Simulation summary

| Formula | Space group | Case | Functional | Remark | Result | experiment |
|---|---|---|---|---|---|---|
| ZrAgGa2 | P4/mmm | at p = 3 GPa | PBEsol | without LO-TO splitting | highest zone-center phonon 235 cm⁻¹ | - |
| C15 NbCr2 | Fd-3m | +1.6% [001] uniaxial strain, lateral dimensions fixed | r2SCAN | without LO-TO splitting | highest zone-center phonon 396 cm⁻¹ | - |
| Sc3CoIn2 | P4/mmm | - | BEEF-vdW | - | lowest optical phonon at the zone centre (negative if imaginary) 72.00 cm⁻¹ | - |
| NaCaCdInBr6 | R3 | - | HSE03+SOC | - | computed band gap 2.95 eV | - |
| Ga2AsPS6Se2 | P1 | - | r2SCAN+D3(BJ) | doubtful: it includes the strain energy of another functional's geometry | formation energy -0.46 eV per atom | - |
| KNaBaSn | F-43m | - | HSE06 | - | computed smallest direct gap 1.171 eV | - |
| Li8Po3Te | Pm-3m | - | HSE06 | - | formation energy -1.04 eV per atom | - |
| Co2RhNi3Mg6 | Immm | +2% biaxial strain in the (001) plane, other dimensions held | r2SCAN | - | mean distance to the nearest neighbour 2.618 Å; shortest distance from Mg to its first shell of neighbours 2.607 Å; longest distance from Mg to its first shell of neighbours 2.674 Å | - |
| YCu3Zn2 | Cmmm | - | PBEsol | - | phonon-limited resistivity at 300 K 14.4 μΩ cm | - |
| Hf2GeN4 | I-42d | +2.4% axial strain in the [001] direction | HSE06 | - | computed band gap 2.81 eV | - |
| NaAgMgSiTe4 | I-4 | - | r2SCAN | doubtful | hole mass (harmonic mean over directions) 0.700 m_e | - |
| NaCu2VSe4 | P-42m | on the lattice of AgCu2VSe4 | BLYP | without LO-TO splitting | highest zone-center phonon 332 cm⁻¹ | - |
| ordered Sn0.25Ge0.75 | R-3m | - | SevenNet-l3i5 (machine-learned potential) | - | volume 26.5 Å³ per atom | - |
| GaIn2BAs4 | P3m1 | - | PET-OMAD-S (machine-learned potential) | - | elastic constant C44 25.40 GPa; Poisson's ratio (Hill average) 0.309; Vickers hardness (empirical estimate) 4.220 GPa; longitudinal speed of sound in a polycrystal 4.296 km/s; transverse speed of sound in a polycrystal 2.257 km/s; elastic Debye temperature 263.9 K | - |
| Ga4Se3S | P63mc | -1.2% biaxial strain in the (0001) plane | SevenNet-0+D3(BJ) (machine-learned potential) | without LO-TO splitting | highest zone-center phonon 303 cm⁻¹ | unstrained Ga4Se3S (alloy, P-6m2): highest zone-centre phonon = 324.9 cm⁻¹ (300 K, Raman scattering) |
| Sr2SCl2 | R-3m | - | LMBJ | - | electron effective mass 0.89 electron masses | - |
| silicon(IV) oxide | C2 | +1.5% axial strain in the [100] direction | r2SCAN | without LO-TO splitting | highest zone-center phonon 1199 cm⁻¹ | unstrained SiO2 (P42/mnm): highest zone-centre phonon = 966.2 cm⁻¹ (Raman) |
| ZnS | P3m1 | -1% biaxial strain in the (10-10) plane | r2SCAN | - | energy relative to the unstrained cell 1.744 meV/atom; mean in-plane stress, positive in tension -1.434 GPa | - |
| Ni2CuGa | P4/mmm | shear strain of +2.25% between the [110] and [001] directions | r2SCAN | - | density of states within about 0.2 eV of the Fermi level 0.313 states/eV per atom; energy relative to the unstrained cell 2.287 meV/atom; shear stress 2.861 GPa | - |
| ordered ScTe0.5Se0.5 | R-3m | - | PET-OMat-S (machine-learned potential) | - | formation energy -1.37 eV per atom | - |
| YScIn2N4 | P4/mmm | - | r2SCAN | - | volume 12.9 Å³ per atom | - |
| CrB-type YSi | Cmcm | +3% biaxial strain in the (100) plane, other dimensions held | PBEsol+SOC | - | density of states within about 0.2 eV of the Fermi level 0.588 states/eV per atom; mean Fermi velocity 4.083 10⁵ m/s | - |
| CrIr3 | P2/m | - | r2SCAN | not the ground state | magnetic moment 0.00 μB per atom | - |
| K3Cu3P2 | R-3m | - | PET-OMAD-S (machine-learned potential) | - | elastic constant C44 14.91 GPa; Poisson's ratio (Hill average) 0.311; longitudinal speed of sound in a polycrystal 3.604 km/s; transverse speed of sound in a polycrystal 1.889 km/s; elastic Debye temperature 223.1 K | - |
| In4PAsSb2 | Pmm2 | - | PET-OMat-S+D3(BJ) (machine-learned potential) | - | elastic Debye temperature 212.9 K | - |
| LaLiSTe | R-3m | +0.75% isotropic strain within the (10-10) plane | HSE12s | - | computed band gap 2.81 eV | - |
| ordered Ge0.25Si0.75 | P3m1 | +2.4% isotropic strain within the (0001) plane | mBEEF | doubtful: the cells may differ in a second way, such as a distortion that only some of them made, so their differences needn't come from the stated change | volume 21.2 Å³ per atom | - |
| Ru4PtAl5 | P4/mmm | - | HSE06 | - | bulk modulus 220 GPa | - |
| SrMgIn2Zn2 | P-3m1 | at the lattice parameters of SrMgAg2Zn2 | PBEsol | - | resistivity times mean free path, ρλ (along c) 18.12 10⁻¹⁶ Ω m² | - |
| Ni2BiPTe2 | Pm | - | rVV10 | - | computed band gap 0.00 eV | - |
| Au2AgCu | P4/mmm | - | HSE06 | - | computed band gap 0.00 eV | - |
| gallium(III) antimonide-I | - | - | PBEsol | - | volume 28.5 Å³ per atom | - |